Calculated properties

Q: What does TASK give for LaAlSeS in Pm (-0.8% biaxial strain in the (001) plane)?
A: The calculated band gap E$_g$ is 0.89 eV.

Task: estimate the GGA-PBEsol result for In$_6$PAs$_4$Sb in P3m1.
Answer: calculated band gap E$_g$ 0.00 eV

Task: estimate the HSE result for Lu$_6$TeO$_{12}$ in R$\bar{3}$.
Answer: calculated band gap E$_g$ 4.68 eV

Q: What does DD-RSH-CAM give for SrAg2GeS2Se2 in C2?
A: The calculated band gap E$_g$ is 1.50 eV.

Q: What does TPSSh give for CsZnSb in R3m?
A: The calculated band gap E$_g$ is 1.12 eV.

Q: What does r²SCAN give for ordered Sn$_{0.75}$Ge$_{0.25}$Te in P3m1?
A: The calculated band gap E$_g$ is 0.00 eV.

Task: estimate the r2SCANh result for CdHgS2 in P3m1 (1 + 1 superlattice).
Answer: calculated band gap E$_g$ 1.12 eV

Task: estimate the DD-r2SCANH result for CuScCl$_4$ in I$\bar{4}$.
Answer: calculated band gap E$_g$ 5.47 eV

Q: What does r2SCANh give for NaCaAs in F$\bar{4}$3m?
A: The calculated band gap E$_g$ is 2.60 eV.

Task: estimate the HISS result for PtPd3 in Cmmm.
Answer: calculated band gap E$_g$ 0.00 eV

Q: What does DD-r2SCANH give for BaCa$_2$F$_6$ in Immm (lattice fixed to that of BaPb$_2$F$_6$)?
A: The calculated band gap E$_g$ is 11.53 eV.

Task: estimate the HSE result for ZrO2 in P42/nmc.
Answer: calculated band gap E$_g$ 5.69 eV
As measured, ZrO2 (P42/nmc) has a band gap of 5.8 eV (tetragonal).

Q: What does HSE give for Y$_2$SnTe$_4$ in C2/m?
A: The calculated band gap E$_g$ is 0.89 eV.

Q: What does r²SCAN give for Fr$_3$At$_2$IBr$_3$Cl$_3$ in Cm?
A: The calculated band gap E$_g$ is 2.21 eV.

Task: estimate the GW (G0W0@PBEsol) result for ordered MgSe$_{0.5}$Te$_{0.5}$ in P3m1 (biaxially strained by -0.5% in the (0001) plane).
Answer: calculated band gap E$_g$ 3.01 eV

Task: estimate the HSE03 result for Mg$_2$LaPd$_2$ in Fmmm.
Answer: calculated band gap E$_g$ 0.00 eV

Task: estimate the r2SCAN+SOC result for V$_2$Si in I4/mcm (lattice fixed to that of Mo$_2$Si).
Answer: calculated band gap E$_g$ 0.00 eV

Task: estimate the LDA result for Na$_2$FeO$_2$ in P$\bar{3}$m1 (remark: not the ground state).
Answer: calculated band gap E$_g$ 0.00 eV

Task: estimate the HSE result for antifluorite Sr$_2$Si.
Answer: calculated band gap E$_g$ 0.78 eV

Task: estimate the r²SCAN result for rutile GeO$_2$ in P4$_2$/mnm (+1.5% shear deformation between [001] and [110]).
Answer: calculated band gap E$_g$ 2.51 eV
In experiments on unstrained GeO2 (rutile, P42/mnm), the band gap is 4.68 eV (10 K, optical absorption).

Q: What does SCAN+rVV10 give for AgZn$_2$InO$_4$ in I$\bar{4}$2m?
A: The calculated band gap E$_g$ is 0.00 eV.

Q: What does HSE give for BiTe in Fm$\bar{3}$m (lattice fixed to that of InTe)?
A: The calculated band gap E$_g$ is 0.00 eV.

Task: estimate the HSE result for Sr$_2$Ta$_2$O$_7$ in Cmcm (at 20 GPa).
Answer: calculated band gap E$_g$ 4.06 eV
In experiments on Sr2Ta2O7 (Cmcm) at ambient pressure, the band gap is 4.6 eV (powder).

Task: estimate the GGA-PBEsol result for KAgZn$_3$O$_4$ in Cm (biaxially strained by +2.4% in the (010) plane).
Answer: calculated band gap E$_g$ 0.22 eV